DFT results

## Co3WSi5 (I-4m2), +0.8% biaxial strain in the (001) plane
r2SCAN meta-GGA results
strain normal to the (001) plane: -0.793 %

## CrAg2Se2F (Pmmn), spins ferromagnetic
WC results
remark: doubtful: it includes the strain energy of another functional's geometry
energy of formation: -0.55 eV/atom

## Pt5PbGe (P4/mmm)
r2SCAN meta-GGA results
bulk modulus: 194 GPa

## YbHOSe (P21/m)
HSE12s results
remark: 4f levels left out
calculated smallest direct gap: 3.773 eV

## Mg4Hg2STe5 (P3m1), at 1 GPa
TM results
density of states within about 0.4 eV of the Fermi level: 0.272 states/eV per atom

## Zr2SiGeO8 (Pmma)
DD-r²SCANH results
calculated band gap: 3.93 eV

## Ba4Co4SiGe3 (I4mm), -1% biaxial strain in the (001) plane
r2SCAN meta-GGA results
lattice constant a: 5.593 Å
lattice constant c: 20.44 Å
density: 5.355 g/cm³
mean distance to the nearest neighbour: 2.610 Å
shortest distance from Ge to its first shell of neighbours: 2.318 Å
longest distance from Ge to its first shell of neighbours: 2.319 Å

## GaCdCuS3 (Cc), P1 order with 71% unlike pairs
r2SCAN meta-GGA results
mean electron mass: 0.14 m_e

## PdRuSc2 (Fm-3m)
r2SCAN meta-GGA results
bulk modulus: 140 GPa

## Cu2Ta3 (I4/mmm)
HSE06 hybrid DFT results
calculated band gap: 0.00 eV

## PtMo (Pmma), +3% biaxial strain in the (001) plane
mBEEF results
volume: 15.2 Å³/atom

## Co4V3TaGe4 (Cc)
MACE-MPA-0 (machine-learned potential) results
energy of formation: -0.34 eV/atom

## TaSr6O8 (Fm-3m)
GGA-PBEsol results
Poisson's ratio (Hill average): 0.229
longitudinal speed of sound in a polycrystal: 5.459 km/s
transverse speed of sound in a polycrystal: 3.237 km/s
elastic Debye temperature: 415.1 K

## CrB-type niobium monoboride (Cmcm), +1% biaxial strain in the (010) plane
GGA-PBEsol results
volume: 11.4 Å³/atom
expt.: unstrained NbB (Cmcm): volume = 11.39 Å³/atom (diffraction)

## Sm3S4 (I-43d)
TM results
net moment: 2.29 μB/atom

## Sr2C3 (Pnnm)
HSE06 hybrid DFT results
calculated band gap: 2.04 eV

## Hg3Ni6V2Ta (Cmmm), on the lattice of TaV2Ni6Zn3
BEEF-vdW results
density of states within about 0.4 eV of the Fermi level: 0.734 states/eV per atom

## TaMo2TiS8 (P-6m2)
GFN1-xTB (tight binding) results
remark: doubtful: it relaxed to a cell whose proportions differ from the given one's by over 8%
lowest optical phonon at the zone centre (negative if imaginary): 12.65 cm⁻¹

## GaInCdGeN4 (I-4)
HSE06 hybrid DFT results
volume: 13.1 Å³/atom

## Sn2Cu4Ni5Sb (P3m1)
GGA-PBEsol results
volume: 13.1 Å³/atom

## Fe4Sr2GeP3 (Amm2)
GGA-PBEsol results
energy of formation: -0.75 eV/atom

## RhNiCsCl6 (P-31m)
GGA-PBEsol results
largest spin moment on one atom: 1.222 μB

## KHBr2 (R-3m)
HSE06+BSE results
binding energy of the lowest direct exciton: 1.204 eV
energy of the lowest bright exciton: 4.421 eV
refractive index at 589 nm with excitons: 1.779

## SnZrSSe3 (Cm)
r²SCAN+D3(BJ)-ATM results
calculated band gap: 0.00 eV

## Cd5Ag (I4/mcm)
HSE12s results
density of states within about 0.4 eV of the Fermi level: 0.288 states/eV per atom

## C6Cl2N2S4 (P21/c), at 4 GPa
rVV10 results
calculated band gap: 0.43 eV

## Np2Te5 (P42/nmc)
rVV10 results
remark: doubtful: the k-mesh, or the interpolation on it, may be too coarse
net moment: 0.92 μB/atom

## strontium hafnium oxide (Cmcm)
r2SCAN meta-GGA results
volume: 13.6 Å³/atom

## Ag3Au4Mn2 (C2/m)
HSE06 hybrid DFT results
net moment: 1.04 μB/atom

## PdV2Ta6 (Immm), +0.5% uniaxial strain along [010]
r2SCAN meta-GGA results
lattice constant a: 3.289 Å
lattice constant b: 9.518 Å
lattice constant c: 9.588 Å
density: 14.32 g/cm³
mean distance to the nearest neighbour: 2.750 Å
shortest distance from Ta to its first shell of neighbours: 2.741 Å

## AlPd3 (Pm-3m)
BEEF-vdW results
volume: 15.2 Å³/atom

## LiBSe2 (I-42d), -1% uniaxial strain along [001]
HSE06 hybrid DFT results
calculated band gap: 2.79 eV